optB88-vdW predicts that Ti6AlSiC4 (space group #187) has an atomic volume of 12.5 Å3/atom.
GW (G0W0@PBE) gives wurtzite AlSb (space group #186) a calculated electronic band gap of 1.59 eV. Measurements on AlSb (zincblende, F-43m) find a band gap of 1.6 eV (0 K).
DFT-PBE predicts that a freestanding sheet of Sb2S3 (at the lattice parameters of Sb2Se3) has an EA of 4.65 eV.
DFT-PBEsol gives ordered Ge0.5Sn0.5O2 (space group #65) an atomic volume of 10.8 Å3/atom.
DFT-PBE gives Zr2Co2In intermetallic (space group #127) an atomic volume of 17.1 Å3/atom.
DFT-PBEsol gives KNaNiF4 (potassium sodium nickel fluoride) (space group #107) (+2% uniaxial deformation along [110]) a maximum spin magnetic moment on a single atom of 1.706 μB, an E_strain of 0.786 meV/atom and a σ (uniaxial, tension positive) of 1.116 GPa.
SevenNet-0 (machine-learned potential) predicts that LiCS2 (space group #14) has an atomic volume of 17.4 Å3/atom.
DFT-PBE gives a sheet of CuCl2 (+1% biaxial strain in its plane) a maximum spin magnetic moment on a single atom of 0.490 μB.
PET-OMat-S (machine-learned potential) gives anti-NiAs-type NbN (NiAs-type before relaxation) a bulk modulus B of 299 GPa. Experimentally, NbN (hexagonal epsilon-NbN, P63/mmc) has a bulk modulus of 360 GPa (powder, synchrotron XRD in diamond-anvil cell).
WC predicts that MnSn2 intermetallic (space group #140) (-2.25% isotropic strain within the (100) plane) has a net magnetization of 0.65 Bohr magnetons per atom.
PBEsol0 gives Pb3STe2 (space group #63) (remark: doubtful: it includes the strain energy of another functional's geometry) a ΔE relative to the I4/mmm configuration of -4.010 meV/atom.
DFT-PBE gives a freestanding sheet of YAsSe2Te a calculated electronic band gap of 1.00 eV.
DFT (LDA) gives MnNiP2S6 (space group #5) (-3.6% (001) biaxial strain, out-of-plane dimension fixed) a maximum spin magnetic moment on a single atom of 3.757 μB.
DFT-PBEsol predicts that MnFePtCo5 intermetallic (space group #47) (-2.4% uniaxial deformation along [001]) has a lattice parameter a of 3.564 angstrom, a cell length b of 5.065 angstrom, a cell length c of 4.945 angstrom, a density ρ of 11.17 g/cm³, a nearest-neighbor distance averaged over all atoms of 2.433 angstrom and a shortest Co–neighbor distance in the first coordination shell of 2.395 angstrom.
DFT (LDA) predicts that ordered AlP0.5As0.5 (space group #160) (-2% isotropic strain within the (0001) plane) has an electron band mass of 0.32 m₀.
DFT-PBE predicts that C11Si (space group #8) has an atomic volume of 6.5 Å3/atom.